First-principles data

When monoclinic Fe3Co3Pd2Ni4 (Cm) (+3.6% uniaxial strain along [100]) is calculated with SevenNet-l3i5 (machine-learned potential), the volume is 11.7 Å³/atom.
We ran PBE+U on rhombohedral Ba3Cr4O9 (R-3) and found that its lattice constant a is 5.647 Å and its lattice constant c is 23.14 Å.
When monoclinic NaLiY2Se4 (Cm) is calculated with DFT-LDA, the hole mass (harmonic mean over directions) is 0.381 m_e.
We ran GGA-PBEsol on monoclinic Ta3NbC4 (C2/m) (+2% biaxial strain in the (001) plane) and found that its density of states within about 0.2 eV of the Fermi level is 0.343 states/eV per atom, its energy relative to the unstrained cell is 18.79 meV/atom and its mean in-plane stress, positive in tension is 13.32 GPa.
When monoclinic Ti4GeSi7 (C2) (-3.6% uniaxial strain along [010], other dimensions held) is calculated with GGA-PBEsol, the density of states within about 0.4 eV of the Fermi level is 0.349 states/eV per atom, the energy relative to the unstrained cell is 20.97 meV/atom and the uniaxial stress, positive in tension is -13.85 GPa.
We ran r²SCAN on tetragonal TaSiAs (P4/nmm) and found that its formation energy is -0.55 eV/atom.
When monoclinic Ag3In4Sn (Pm) (+1% uniaxial strain along [001]) is calculated with DFT-LDA, the density of states within about 0.2 eV of the Fermi level is 0.357 states/eV per atom and the uniaxial stress, positive in tension is 0.335 GPa.
When orthorhombic Ta2WMoSi8 (Cmm2) is calculated with DFT-LDA, the density of states within about 0.4 eV of the Fermi level is 0.251 states/eV per atom.
We ran HSE06@PBE on tetragonal BaMoS4 (I41/a) (-3% uniaxial strain along [001], other dimensions held) and found that its calculated band gap is 2.01 eV.
When trigonal Fe3Co2Pt (P-3m1) is calculated with MACE-MPA-0 (machine-learned potential), the elastic constant C44 is 57.60 GPa.
We ran PBE+D3(BJ) on monoclinic BiSbSeTe2 (P21/m) and found that its volume is 30.8 Å³/atom.
We ran GGA-PBEsol on cubic perovskite strontium titanium trioxide (at 3 GPa) and found that its volume is 11.8 Å³/atom. Measurements on SrTiO3 (Pm-3m) at ambient pressure find a volume of 11.91 Å³/atom (diffraction).
When orthorhombic KBiTi2O6 (Pmm2) is calculated with DFT-LDA, the volume is 11.9 Å³/atom.
When orthorhombic AuAg12In3 (Pmmm) is calculated with PET-OMAD-S (machine-learned potential), the bulk modulus is 103 GPa.
When trigonal Ga2CS (P3m1) (+2.4% biaxial strain in the (10-10) plane) is calculated with GGA-PBEsol, the lattice constant c is 6.282 Å, the density is 4.518 g/cm³ and the strain normal to the (10-10) plane is -1.077 %.
We ran GGA-PBEsol on orthorhombic YAl7N8 (Cmmm) (remark: doubtful) and found that its mean electron effective mass is 0.40 m_e.